Computed values

Experiment gives Cs2AgBiBr6 (Fm-3m) a C44 of 10.1 GPa (single crystal, 293 K, Brillouin light scattering). When cubic Cs$_{2}$AgBiBr$_{6}$ is calculated with BLYP, the c$_{33}$ is 21.9 GPa, the c$_{44}$ is 5.9 GPa and the c$_{66}$ is 5.9 GPa.